DFT results

Calculations on Zn3Au2CuPd6 (Cmmm) (at 20 GPa) with GGA-PBEsol (remark: without LO-TO splitting) yield a top zone-centre optical mode of 273 cm⁻¹. With HSE, we obtain for GaTlLi2Te4 (I-4) (uniaxial [001] strain of +1%) a computed minimum direct band gap of 1.739 eV. Calculations on ordered GaAs0.5Sb0.5 (Cm) with GGA-PBEsol yield a lowest zone-center optical phonon frequency (negative if imaginary) of 44.72 cm⁻¹. With r²SCAN, we obtain for SnScMg2 (P4/mmm) ((001)-plane biaxial strain: -1.2%) a computed bandgap of 0.00 eV. With PET-OMat-S (machine-learned potential), we obtain for AlW2Nb3 (P4/mmm) a volume of 17.2 Å^3/atom. Calculations on CaMg2Pt3 (P4/mmm) with r²SCAN yield an electronic density of states near the Fermi level (within about 0.2 eV) of 0.291 states/eV per atom. With GGA-PBEsol, we obtain for rutile GeO2 (P42/mnm) (+2% uniaxial strain along [110], other dimensions held) an energy difference ΔE with respect to the unstrained lattice of 4.844 meV atom⁻¹ and a longitudinal stress in uniaxial tension (+) or compression (−) of 8.608 GPa. Calculations on SrCaNBr (R-3m) (on the lattice of SrCaNI) with PET-OMAD-S+D3(BJ) (machine-learned potential) yield a lowest zone-center optical phonon frequency (negative if imaginary) of 42.63 cm⁻¹. Calculations on hcp aluminum (P6_3/mmc) with vdW-DF-C09 yield a volume of 16.6 Å^3/atom. When Al (Fm-3m) is measured, the volume is 16.60 Å³/atom (diffraction). Calculations on Li5PO (P4/mmm) with r²SCAN yield an electron band mass of 0.48 m_e. Calculations on Ca4PBiBr2 (P2/m) with LDA (remark: doubtful: it includes the strain energy of another functional's geometry) yield a ΔHf of -1.54 eV atom⁻¹. Calculations on AgPdSc2 (Fm-3m) with MACE-MPA-0 (machine-learned potential) yield an incompressibility of 81 GPa. Calculations on VMo2C2 (R-3m) with r²SCAN yield a c-axis resistivity scaling figure of merit (ρ0λ) of 16.29 10⁻¹⁶ Ω m². Calculations on Ba2Sr2Ti2Te3Se5 (P1) with HSE yield a computed bandgap of 2.52 eV. With vdW-DF-cx, we obtain for MgCd3B8 (P6/mmm) (remark: doubtful: it includes the strain energy of another functional's geometry) an enthalpy of mixing ΔH_mix from the P6/mmm end members MgB2 and CdB2 of 9.860 meV atom⁻¹. With LDA, we obtain for AlGa5Sb6 (R3) (remark: doubtful: it includes the strain energy of another functional's geometry) a ΔHf of -0.14 eV atom⁻¹. With GGA-PBEsol, we obtain for CdTlAsSe (R3m) a c44 of 14.98 GPa, a Poisson's ratio (Voigt–Reuss–Hill average) of 0.338, an isotropic aggregate VP of 3.274 km s⁻¹, an aggregate shear-wave velocity VS of 1.619 km s⁻¹ and a θD from elastic constants of 175.5 K. Calculations on Al2Ta3ZrC2 (P3m1) with GGA-PBEsol yield a volume of 14.7 Å^3/atom. With GGA-PBEsol, we obtain for MnP-type palladium monosilicide (Pnma) (uniaxial [001] strain of -1.2%) a computed bandgap of 0.00 eV. As measured, unstrained PdSi (B31, Pnma) has a band gap of 0 eV (a metal, no gap). Calculations on Ga2In2YN5 (Imm2) (lattice parameters set to ScIn2Ga2N5 values) with B1WC yield a computed minimum direct band gap of 1.856 eV. Calculations on InAgAu (F-43m) with r²SCAN yield a cell parameter a of 6.432 angstrom, a mass density of 10.47 g/cm³ and a mean nearest-neighbor separation of 2.785 angstrom. Calculations on Ta2SrBaN2S4 (I4mm) with LDA yield an electronic density of states near the Fermi level (within about 0.2 eV) of 0.201 states/eV per atom. Calculations on FrOsF6 (R-3m) with MN15-L yield a magnetization M of 0.38 μ_B/atom. Calculations on SnPt5Sb (P4/mmm) with r²SCAN yield a cell parameter a of 4.005 angstrom, a c lattice constant of 7.680 angstrom, a mass density of 16.39 g/cm³ and a mean nearest-neighbor separation of 2.735 angstrom. Calculations on wurtzite GaSb (P63mc) with r²SCAN yield an incompressibility of 53 GPa. When GaSb (F-43m) is measured, the bulk modulus is 56.5 GPa. Calculations on magnesium telluride (R-3m) with r²SCAN+rVV10 yield a volume of 33.1 Å^3/atom. As measured, MgTe (P63mc) has a volume of 32.42 Å³/atom (diffraction). Calculations on platinum disulfide (P6_3mc) (+1.6% (0001) biaxial strain, out-of-plane dimension fixed) with HSE06+D3(BJ) yield a computed bandgap of 1.44 eV. Experimentally, unstrained PtS2 (P-3m1) has a band gap of 0.95 eV. With evGW@r²SCAN, we obtain for Zn2SnCdTe4 (I-4) a computed minimum direct band gap of 2.049 eV. With PET-OMat-S (machine-learned potential), we obtain for AgAl4LaS8 (R3m) a VRH shear modulus G of 31.48 GPa, a Young's modulus (Voigt–Reuss–Hill average) of 81.55 GPa, a c11 of 125.9 GPa, a c12 of 42.41 GPa, a c13 of 35.34 GPa and a c33 of 120.5 GPa. With GGA-PBEsol, we obtain for GaLaF6 (R-3) (lattice parameters set to LaRhF6 values) a computed minimum direct band gap of 6.716 eV. With optB88-vdW, we obtain for Al2Ga2InSb5 (R3m) (remark: doubtful: it includes the strain energy of another functional's geometry) a ΔHf of -0.17 eV atom⁻¹. Calculations on aluminum tantalate (F-43m) (lattice parameters set to GaTaO4 values) with GGA-PBEsol yield a computed minimum direct band gap of 4.971 eV.